First-principles data

Within r2SCAN+rVV10, BaY4Ga5 in No. 63 is found to have a ΔE_f of -0.69 eV atom⁻¹.
CuAg5Zn4Al2 in No. 25 was studied in PBEsol, where its K_0 equals 114 GPa.
Ba4Ir3Si20(111) surface in No. 223 was studied in r2SCAN, where its surface energy equals 1.00 J/m2.
Within HSE06, Be2SeS in No. 186 is found to have a calculated bandgap energy of 3.95 eV.
Re4CN in No. 187 was studied in PBEsol, where its ρ_calc equals 18.81 g/cm^3, its ΔE vs. competing phases equals 8 meV atom⁻¹ and its electronic DOS g(E_F) equals 0.28 per eV per atom.
Within r2SCAN, half-Heusler MnNiSb is found to have a largest site-resolved magnetic moment of 3.89 μB, a saturation magnetic polarisation J_s of 0.92 T, an absolute value of the spin polarization at E_F of 55 % and an E(lowest non-FM order) − E(FM) of 162 meV per magnetic atom. When it is measured, the ordered moment is 3.79 μB (for Mn, 15 K, polarized neutron scattering) and the saturation magnetisation is 0.842 T (C1_b half-Heusler).
Ba2ZnNiO5 in No. 74 was studied in r2SCAN+U, where its modulus of elasticity in shear equals 36 GPa and its modulus of elasticity in tension equals 96 GPa.
Cu2ZnSiS4 (copper zinc silicon sulfide) in No. 63 was studied in r2SCAN, where its net magnetization equals 0.00 μB per atom.
Ru3IrTe6Se2 in R-3 was studied in r2SCAN, where its volume per atom equals 21.3 Å3/atom.
TlVO3 in P21/m was studied in r2SCAN+U+rVV10, where its modulus of elasticity in shear equals 22 GPa and its modulus of elasticity in tension equals 55 GPa.
2H epsilon-gallium selenide was studied in rev-vdW-DF2, where its ΔE_f equals -0.56 eV atom⁻¹. As measured, GaSe (P-6m2) has a formation enthalpy of -159 kJ/mol (298 K).
Within r2SCAN, OsSi2P4 in No. 9 is found to have a ΔE_f of -0.40 eV atom⁻¹.